{"compound": "O4Sr3Zn", "space_group": "Cmmm", "method": "AM05", "conduction-band effective mass [m_0]": 0.29}
{"compound": "GaGe2LaTi", "space_group": "I-4m2", "method": "DFT-PBEsol", "remark": "without LO-TO splitting", "highest optical phonon frequency at Γ [cm^-1]": 270}
{"compound": "CaO5PbZr", "space_group": "P-1", "method": "DFT-PBEsol", "lowest optical phonon frequency at Γ (imaginary shown as negative) [cm^-1]": 62.42, "orientationally averaged electronic relative permittivity εr,∞": 5.366, "directionally averaged long-wavelength refractive index": 2.317}
{"compound": "tantalum disilicide", "space_group": "Fddd", "system": "sheared by +4.5% between the [100] and [001] axes", "method": "DFT (r2SCAN)", "nearest-neighbor distance averaged over all atoms [angstrom]": 2.525, "distance from tantalum to the closest atom in its first coordination shell [angstrom]": 2.579, "maximum first-shell Ta–neighbour separation r_max [angstrom]": 3.323}
{"compound": "gudmundite (FeSSb)", "method": "DFT-PBEsol", "modulus of rigidity (Hill average) [GPa]": 106.9, "E_Hill [GPa]": 255.9, "Poisson's ratio (Voigt–Reuss–Hill average)": 0.197, "aggregate compressional wave velocity VP [km/s]": 6.246, "vt (polycrystal) [km/s]": 3.837}
{"compound": "CdHg4S3Se2", "space_group": "I4mm", "method": "SevenNet-0 (machine-learned potential)", "volume [Å³ per atom]": 23.1}
{"compound": "B2 IrAl", "space_group": "Pm-3m", "method": "DFT (LDA)", "heat of formation [eV per atom]": -0.97, "experiment": "formation enthalpy -185 kJ/mol (give or take 0.018, by direct synthesis calorimetry)"}
{"compound": "Al4InSb5", "space_group": "Imm2", "system": "(001) biaxial strain, ε = +3%", "method": "DFT (r2SCAN)", "remark": "doubtful", "total (electronic + ionic) dielectric constant": 13.0}
{"compound": "SSeW", "space_group": "P3m1", "method": "rVV10", "volume [Å³ per atom]": 19.9}
{"compound": "PbP2Te4", "space_group": "R-3m", "system": "on the lattice of PbAs2Te4", "method": "LAK", "theoretical band gap [eV]": 0.49}
{"compound": "NiZnGe", "space_group": "P4/nmm", "method": "MACE-MPA-0 (machine-learned potential)", "volume [Å³ per atom]": 14.6}
{"compound": "Cd3Au3Ag2", "space_group": "C2/m", "method": "MACE-MPA-0 (machine-learned potential)", "modulus of rigidity (Hill average) [GPa]": 18.73, "E_Hill [GPa]": 52.36, "maximum phonon frequency at Γ (simulation cell) [cm^-1]": 145.5, "enthalpy of mixing ΔH_mix from the Cmmm end members Au3Ag and Cd3Ag [meV atom⁻¹]": -101.4, "Poisson's ratio (Voigt–Reuss–Hill average)": 0.398, "aggregate compressional wave velocity VP [km/s]": 2.970}
{"compound": "Ce3InN", "space_group": "Pm-3m", "method": "PBEsol+SOC", "mean density of states in a window of roughly ±0.2 eV centred on EF [states/eV per atom]": 2.260, "highest spin magnetic moment among all atomic sites [μ_B]": 0.540, "largest single-atom μ_orb (magnitude) [μ_B]": 0.303}
{"compound": "AuCuPd4", "space_group": "P4/mmm", "method": "r2SCAN+rVV10", "volume [Å³ per atom]": 14.6}
{"compound": "Lu3O7Ta", "space_group": "C2221", "system": "at the lattice parameters of La3TaO7", "method": "DFT-PBEsol", "nearest-neighbor distance averaged over all atoms [angstrom]": 2.108, "mean first-shell distance at the Lu site [angstrom]": 2.517}
{"compound": "GeLi2Se2Te2Zn", "space_group": "P1", "method": "DFT-PBEsol", "bulk modulus [GPa]": 33}